Simulation summary

At the PET-MAD-S 1.6 (machine-learned potential) level, RbPbSbCl6 (space group No. 149) shows a V/N of 35.7 Å3/atom.
Measurements on unstrained ScCuO2 (R-3m) find a volume of 12.75 Å³/atom (diffraction). At the SevenNet-0 (machine-learned potential) level, delafossite ScCuO2 (space group No. 166) (uniaxial [1-100] strain of -2.4%) shows a V/N of 12.9 Å3/atom.
At the PET-MAD-S 1.6 (machine-learned potential) level, Pb3Zn2SeSTe3 (space group No. 8) shows a V/N of 32.2 Å3/atom.
At the DFT (r2SCAN) level, La3ZnIn2 (space group No. 123) shows a V/N of 29.4 Å3/atom.
According to vdW-DF3-opt2, Hg3As2Cl2 (space group P-1) has a V/N of 28.7 Å3/atom.
At the MACE-MPA-0 (machine-learned potential) level, Zr3O4 (space group I4/mmm) shows a V/N of 13.0 Å3/atom.
Experiment gives Mg3BN3 (P63/mmc) a volume of 12.46 Å³/atom (diffraction). According to DFT-PBEsol, magnesium boron nitride (space group No. 123) has a V/N of 10.7 Å3/atom.
At the r2SCAN+D3(BJ) level, HgMg3S3Se (space group No. 160) shows a V/N of 24.0 Å3/atom.
At the DFT-PBEsol level, HfNbWAl9 (space group No. 42) shows a V/N of 15.7 Å3/atom.
According to hybrid DFT (HSE06), CaCdOSe (space group P63mc) has a V/N of 21.1 Å3/atom.
At the LAK level, CaMgZnAl (space group No. 216) (under 3 GPa) shows a V/N of 20.3 Å3/atom.
At the DFT-PBEsol level, CaAl2ZrO6 (space group No. 146) shows a V/N of 10.1 Å3/atom.
At the MS1 level, Na2ThSb2 (space group P-3m1) shows a V/N of 31.5 Å3/atom.
At the hybrid DFT (HSE06) level, Ge5Si3 (space group No. 160) (uniaxial [11-20] strain of -1.2%) shows a V/N of 21.6 Å3/atom.
According to PET-OMAD-S+D3(BJ) (machine-learned potential), In2GaTeSe2 (space group No. 156) (uniaxial [11-20] strain of +1.6%) has a V/N of 27.6 Å3/atom.
At the DFT-PBEsol level, FeRuGa6 (space group No. 31) shows a V/N of 16.4 Å3/atom.